First-principles data

crystal & space group & system & theory & result & lab value \\
\hline
GdAg3B & Pm-3m & - & DFT (PBEsol) & density 9.293 g/cm³; mean distance to the nearest neighbour 2.407 Å; lattice constant a 4.445 Å; mean distance from the Ag site to its 2 nearest neighbours 2.223 Å & - \\
barium hexaboride (BaB$_{6}$) & Pm$\bar{3}$m & under biaxial strain of -1.2% in the (110) plane & DFT (PBEsol) & density 4.483 g/cm³; mean distance to the nearest neighbour 1.915 Å; shortest distance from B to its first shell of neighbours 1.707 Å; longest distance from B to its first shell of neighbours 1.774 Å; strain normal to the (110) plane 0.503 % & unstrained BaB6 (cubic, Pm-3m): density = 4.36 g/cm³ (289 K) \\
PtNbSSe$_{3}$ & P3m1 & - & PBE+D3(BJ) & density 7.557 g/cm³; mean distance to the nearest neighbour 2.518 Å; lattice constant a 3.563 Å; lattice constant c 11.13 Å; mean distance from the Nb site to its 6 nearest neighbours 2.568 Å & - \\
AuAgMg2 & Fm-3m & - & DFT (PBEsol) & density 8.448 g/cm³; mean distance to the nearest neighbour 2.826 Å; lattice constant a 6.526 Å; mean distance from the Mg site to its 8 nearest neighbours 2.826 Å & - \\
MoReO$_{6}$ & P4/mmm & - & DFT (PBE) & density 5.699 g/cm³; mean distance to the nearest neighbour 1.892 Å; lattice constant a 5.383 Å; lattice constant c 3.802 Å; mean distance from the Re site to its 6 nearest neighbours 1.891 Å & - \\
Co$_{3}$Nb$_{2}$Ta & P4/mmm & opposite spins on successive (110) layers & DFT (PBEsol) & density 10.75 g/cm³; mean distance to the nearest neighbour 2.618 Å & - \\
Ge$_{2}$Sc$_{4}$Se$_{3}$Te$_{5}$ & R3m & - & rev-vdW-DF2 & density 5.306 g/cm³; mean distance to the nearest neighbour 2.774 Å; lattice constant a 3.973 Å; lattice constant c 82.44 Å; mean distance from the Sc site to its 6 nearest neighbours 2.849 Å & - \\
Ti$_{2}$MgBaO$_{6}$ & R3m & - & DFT (PBEsol) & density 4.778 g/cm³; mean distance to the nearest neighbour 1.957 Å; lattice constant a 5.520 Å; lattice constant c 13.96 Å; mean distance from the Mg site to its 12 nearest neighbours 2.732 Å & - \\
NbTaSe$_{5}$ & Pmm2 & - & r2SCAN meta-GGA & density 4.736 g/cm³; mean distance to the nearest neighbour 2.385 Å; lattice constant a 4.754 Å; lattice constant b 15.27 Å; lattice constant c 6.461 Å; mean distance from the Se site to its first shell of neighbours 2.639 Å & - \\
CaMn2P2 & P-3m1 & spins alternating (11-20) planes & DFT (PBEsol) & density 4.340 g/cm³; mean distance to the nearest neighbour 2.337 Å & - \\
K2TeCl6 & Fm-3m & - & DFT-LDA & density 3.000 g/cm³; mean distance to the nearest neighbour 2.715 Å; lattice constant a 9.749 Å; mean distance from the K site to its 12 nearest neighbours 3.447 Å & a = 10.16 Å (K2PtCl6 type (J1_1)); K2TeCl6 (phase not stated): density = 2.645 g/cm³ \\
double perovskite AgCs$_{2}$AsCl$_{6}$ & - & -1.2% uniaxial strain parallel to [001] & DFT (PBE) & density 3.738 g/cm³; mean distance to the nearest neighbour 2.785 Å; shortest distance from Cs to its first shell of neighbours 3.723 Å; longest distance from Cs to its first shell of neighbours 3.753 Å; mean transverse strain 0.463 % & - \\
SrCd2As2 & P-3m1 & - & DFT (PBEsol) & density 6.109 g/cm³; mean distance to the nearest neighbour 2.798 Å; lattice constant a 4.443 Å; lattice constant c 7.349 Å; mean distance from the Cd site to its 4 nearest neighbours 2.737 Å & a = 4.46, c = 7.42 Å \\
AlAuMn$_{2}$ & P4/mmm & - & DFT (PBE) & density 9.149 g/cm³; mean distance to the nearest neighbour 2.696 Å; lattice constant a 3.318 Å; lattice constant c 5.503 Å; mean distance from the Al site to its 10 nearest neighbours 2.710 Å & - \\
In$_{3}$AlGaN$_{2}$Sb$_{3}$ & No. 8 & - & DFT (PBE) & density 5.801 g/cm³; mean distance to the nearest neighbour 2.282 Å; lattice constant a 21.18 Å; lattice constant b 4.014 Å; lattice constant c 5.840 Å; β of the conventional cell 105.8 ° & - \\
gold(III) sulfide (Au$_{2}$S$_{3}$) & Fdd2 & - & DFT (PBEsol) & density 8.084 g/cm³; mean distance to the nearest neighbour 2.346 Å; lattice constant a 11.44 Å; lattice constant b 14.12 Å; lattice constant c 4.984 Å; mean distance from the S site to its first shell of neighbours 2.368 Å & Au2S3 (amorphous): density = 8.75 g/cm³ \\
rock-salt cesium bromide & Fm$\bar{3}$m & - & DFT (PBEsol) & density 3.808 g/cm³; mean distance to the nearest neighbour 3.593 Å; lattice constant a 7.187 Å; mean distance from the Br site to its 6 nearest neighbours 3.593 Å & a = 7.23 Å (β, rock-salt); CsBr (Pm-3m): density = 4.456 g/cm³ (single crystal, 298 K) \\
2H-WSe2 & P63/mmc & - & rVV10 & density 8.849 g/cm³; mean distance to the nearest neighbour 2.574 Å; lattice constant a 3.352 Å; lattice constant c 13.19 Å; mean distance from the Se site to its 3 nearest neighbours 2.574 Å & density = 9.32 g/cm³, a = 3.29, c = 12.97 Å (diffraction) \\
NbLaBa$_{2}$Se$_{6}$ & C2/m & - & DFT (PBE) & density 5.208 g/cm³; mean distance to the nearest neighbour 2.772 Å; lattice constant a 12.93 Å; lattice constant b 7.538 Å; lattice constant c 7.764 Å; β of the conventional cell 124.3 ° & - \\
PdBrI & R3m & - & rev-vdW-DF2 & density 6.623 g/cm³; mean distance to the nearest neighbour 2.717 Å; lattice constant a 3.918 Å; lattice constant c 17.72 Å; mean distance from the Pd site to its 6 nearest neighbours 2.728 Å & - \\
3C-SiC & F-43m & +4.5% biaxial strain in the (001) plane & DFT (PBEsol) & density 3.047 g/cm³; mean distance to the nearest neighbour 1.924 Å; shortest distance from Si to its first shell of neighbours 1.924 Å; longest distance from Si to its first shell of neighbours 1.924 Å; strain normal to the (001) plane -3.361 % & unstrained SiC (cubic, F-43m): density = 3.2 g/cm³ (298 K) \\
ZrW$_{2}$NbSe$_{8}$ & P3m1 & - & PBE+D3(BJ) & density 7.710 g/cm³; mean distance to the nearest neighbour 2.588 Å; lattice constant a 3.404 Å; lattice constant c 25.41 Å; mean distance from the Zr site to its 6 nearest neighbours 2.644 Å & - \\
TaSi$_{4}$CGe$_{4}$ & R3m & - & DFT (PBE) & density 4.997 g/cm³; mean distance to the nearest neighbour 2.283 Å; lattice constant a 3.834 Å; lattice constant c 46.66 Å; mean distance from the Ta site to its first shell of neighbours 1.993 Å & - \\
germanium telluride (GeTe) & Pnma & - & rVV10 & density 5.703 g/cm³; mean distance to the nearest neighbour 2.893 Å; lattice constant a 12.32 Å; lattice constant b 4.281 Å; lattice constant c 4.420 Å; mean distance from the Te site to its 3 nearest neighbours 2.900 Å & GeTe (R3m): density = 6.14 g/cm³ \\
Al$_{2}$W$_{3}$Ta$_{3}$C$_{4}$ & P$\bar{3}$m1 & - & DFT (PBE) & density 12.78 g/cm³; mean distance to the nearest neighbour 2.269 Å; lattice constant a 3.078 Å; lattice constant c 18.95 Å; mean distance from the Ta site to its first shell of neighbours 2.195 Å & - \\
Au$_{3}$Si & Fm$\bar{3}$m & - & r2SCAN meta-GGA & density 14.88 g/cm³; mean distance to the nearest neighbour 2.820 Å; lattice constant a 6.513 Å; mean distance from the Si site to its 8 nearest neighbours 2.820 Å & - \\
Nb$_{2}$Ru$_{3}$HfN$_{6}$ & P3m1 & - & DFT (PBEsol) & density 10.14 g/cm³; mean distance to the nearest neighbour 2.103 Å; lattice constant a 3.165 Å; lattice constant c 14.18 Å; mean distance from the Ru site to its 6 nearest neighbours 2.156 Å & - \\
HfW & Pm-3m & +1.6% biaxial strain in the (110) plane & DFT (PBEsol) & density 16.59 g/cm³; mean distance to the nearest neighbour 2.836 Å; shortest distance from Hf to its first shell of neighbours 2.836 Å; longest distance from Hf to its first shell of neighbours 2.899 Å; strain normal to the (110) plane -1.731 % & - \\
Ga$_{3}$InP$_{2}$Sb$_{2}$ & R3m & - & DFT (PBE) & density 4.877 g/cm³; mean distance to the nearest neighbour 2.538 Å; lattice constant a 4.231 Å; lattice constant c 41.47 Å; mean distance from the P site to its 4 nearest neighbours 2.543 Å & - \\
Ga$_{2}$NAs & P3m1 & at p = 2 GPa & rev-vdW-DF2 & density 6.048 g/cm³; mean distance to the nearest neighbour 2.202 Å; mean distance from the Ga site to its first shell of neighbours 2.256 Å & - \\
LaCeMg$_{2}$ & Fm$\bar{3}$m & under biaxial strain of -0.5% in the (001) plane & DFT (PBEsol) & density 4.789 g/cm³; mean distance to the nearest neighbour 3.329 Å; shortest distance from Mg to its first shell of neighbours 3.329 Å; longest distance from Mg to its first shell of neighbours 3.329 Å; strain normal to the (001) plane 0.646 % & - \\
Al$_{3}$W & I4/mmm & - & DFT (PBEsol) & density 7.373 g/cm³; mean distance to the nearest neighbour 2.695 Å; lattice constant a 3.812 Å; lattice constant c 8.209 Å; mean distance from the W site to its 12 nearest neighbours 2.766 Å & - \\